{"formula": "alpha-BH4K", "sg": "F-43m", "case": "-1% uniaxial strain along [110]", "xc": "GGA-PBE", "remark": "without LO-TO splitting", "highest optical phonon frequency at Γ [1/cm]": 2348, "lab value": "unstrained BH4K (rock salt type, face-centred cubic, Fm-3m): highest zone-centre phonon 2305 cm⁻¹ (powder, Raman spectroscopy)"}
{"formula": "S2Ti", "sg": "P-3m1", "case": "-1.2% biaxial strain in the (0001) plane", "xc": "LDA", "remark": "without LO-TO splitting", "highest optical phonon frequency at Γ [1/cm]": 403}
{"formula": "Mo2NbW", "sg": "P2/m", "xc": "GGA-PBEsol", "remark": "without LO-TO splitting", "highest optical phonon frequency at Γ [1/cm]": 263}
{"formula": "AsCd2Cl", "sg": "P3m1", "xc": "SevenNet-0 (machine-learned potential)", "remark": "without LO-TO splitting", "highest optical phonon frequency at Γ [1/cm]": 201}
{"formula": "rock-salt TiN", "sg": "Fm-3m", "xc": "r²SCAN", "remark": "without LO-TO splitting", "highest optical phonon frequency at Γ [1/cm]": 526}
{"formula": "Ga2PAs", "sg": "P3m1", "xc": "MACE-MPA-0+D3(BJ) (machine-learned potential)", "remark": "without LO-TO splitting", "highest optical phonon frequency at Γ [1/cm]": 339}
{"formula": "Be3CdS2Te2", "sg": "Cmm2", "xc": "SevenNet-0 (machine-learned potential)", "remark": "without LO-TO splitting", "highest optical phonon frequency at Γ [1/cm]": 486}
{"formula": "cubic Laves phase Rh2Sr", "xc": "r²SCAN", "remark": "without LO-TO splitting", "highest optical phonon frequency at Γ [1/cm]": 213}
{"formula": "Li6SbBi", "sg": "R-3m", "xc": "PET-OMAD-S+D3(BJ) (machine-learned potential)", "remark": "without LO-TO splitting", "highest optical phonon frequency at Γ [1/cm]": 431}
{"formula": "ordered In0.5Ga0.5S", "sg": "P-6m2", "case": "+4.5% biaxial strain in the (0001) plane", "xc": "r2SCAN+rVV10", "remark": "without LO-TO splitting", "highest optical phonon frequency at Γ [1/cm]": 311}
{"formula": "Co8MoTa3", "sg": "P3m1", "xc": "MACE-MPA-0 (machine-learned potential)", "remark": "without LO-TO splitting", "highest optical phonon frequency at Γ [1/cm]": 321}
{"formula": "Cs2TiPAs", "sg": "Immm", "xc": "SevenNet-l3i5 (machine-learned potential)", "remark": "without LO-TO splitting", "highest optical phonon frequency at Γ [1/cm]": 230}
{"formula": "SnGaSbS4", "sg": "I-4m2", "xc": "PET-MAD-S 1.6 (machine-learned potential)", "remark": "without LO-TO splitting", "highest optical phonon frequency at Γ [1/cm]": 241}
{"formula": "As3Sb5", "sg": "Cm", "xc": "PET-MAD-S 1.6 (machine-learned potential)", "remark": "doubtful: it relaxed to a cell whose proportions differ from the given one's by over 8%; without LO-TO splitting", "highest optical phonon frequency at Γ [1/cm]": 217}
{"formula": "Sr2CP2Cl2", "sg": "C2/m", "xc": "LDA", "remark": "without LO-TO splitting", "highest optical phonon frequency at Γ [1/cm]": 1307}
{"formula": "ordered CsSn0.5Ge0.5Cl3", "sg": "P4/mmm", "xc": "GGA-PBEsol", "remark": "without LO-TO splitting", "highest optical phonon frequency at Γ [1/cm]": 235}
{"formula": "BeCdClN", "sg": "P3m1", "case": "at 10 GPa", "xc": "GGA-PBEsol", "remark": "without LO-TO splitting", "highest optical phonon frequency at Γ [1/cm]": 1175}
{"formula": "AgLi", "sg": "Pm-3m", "case": "on the lattice of LiIn", "xc": "GGA-PBEsol", "remark": "without LO-TO splitting", "highest optical phonon frequency at Γ [1/cm]": 247}
{"formula": "zinc-blende ZnS", "sg": "F-43m", "case": "+3.6% shear strain between [001] and [110]", "xc": "r²SCAN", "remark": "without LO-TO splitting", "highest optical phonon frequency at Γ [1/cm]": 277, "lab value": "unstrained ZnS (F-43m): highest zone-centre phonon 276.9 cm⁻¹ (inelastic neutron scattering at room temperature)"}
{"formula": "ordered NaTa0.5Nb0.5O3", "sg": "Pmm2", "xc": "SevenNet-l3i5 (machine-learned potential)", "remark": "without LO-TO splitting", "highest optical phonon frequency at Γ [1/cm]": 849}
{"formula": "CSi9", "sg": "I-4m2", "xc": "MACE-MPA-0 (machine-learned potential)", "remark": "without LO-TO splitting", "highest optical phonon frequency at Γ [1/cm]": 535}
{"formula": "BaSrTi2O6", "sg": "P4mm", "case": "+2.4% uniaxial strain along [100], other dimensions held", "xc": "GGA-PBE", "remark": "without LO-TO splitting", "highest optical phonon frequency at Γ [1/cm]": 772}
{"formula": "Co2CuNi", "sg": "P-6m2", "xc": "SevenNet-0 (machine-learned potential)", "remark": "without LO-TO splitting", "highest optical phonon frequency at Γ [1/cm]": 290}
{"formula": "Al5Cu6", "sg": "C2/c", "xc": "PET-OMAD-S (machine-learned potential)", "remark": "without LO-TO splitting", "highest optical phonon frequency at Γ [1/cm]": 351}
{"formula": "AlLaO3", "sg": "I4/mcm", "case": "+3% biaxial strain in the (001) plane, other dimensions held", "xc": "GGA-PBE", "remark": "without LO-TO splitting", "highest optical phonon frequency at Γ [1/cm]": 675}
{"formula": "ordered Ge0.625Si0.375", "sg": "P3m1", "case": "-1.6% uniaxial strain along [11-20]", "xc": "Tersoff (force field)", "remark": "without LO-TO splitting", "highest optical phonon frequency at Γ [1/cm]": 508}
{"formula": "diamond-cubic Si", "sg": "Fd-3m", "case": "at 1.5 GPa", "xc": "LDA", "remark": "without LO-TO splitting", "highest optical phonon frequency at Γ [1/cm]": 521, "lab value": "Si (Fd-3m) at ambient pressure: highest zone-centre phonon 520.9 cm⁻¹ (Raman)"}
{"formula": "Al2O3", "sg": "Pnnm", "case": "at 8 GPa", "xc": "GGA-PBE", "remark": "without LO-TO splitting", "highest optical phonon frequency at Γ [1/cm]": 1179, "lab value": "Al2O3 (corundum, R-3c) at ambient pressure: highest zone-centre phonon 751 cm⁻¹ (ceramic, Raman backscattering)"}
{"formula": "tetragonal BaO3Ti", "case": "-1.5% biaxial strain in the (001) plane", "xc": "rigid-ion Morse (force field)", "remark": "doubtful; without LO-TO splitting", "highest optical phonon frequency at Γ [1/cm]": 662, "lab value": "unstrained BaO3Ti (tetragonal perovskite, P4mm): highest zone-centre phonon 520 cm⁻¹ (powder, 300 K, Raman spectroscopy)"}
{"formula": "Bi3GeSbTe7", "sg": "P3m1", "xc": "rVV10", "remark": "without LO-TO splitting", "highest optical phonon frequency at Γ [1/cm]": 151}
{"formula": "Cd2Te3Zn", "sg": "Imm2", "case": "+1.5% uniaxial strain along [001]", "xc": "MACE-MPA-0 (machine-learned potential)", "remark": "without LO-TO splitting", "highest optical phonon frequency at Γ [1/cm]": 158}
{"formula": "InLiO", "sg": "P4/mmm", "case": "-1.6% biaxial strain in the (110) plane", "xc": "LDA", "remark": "without LO-TO splitting", "highest optical phonon frequency at Γ [1/cm]": 398}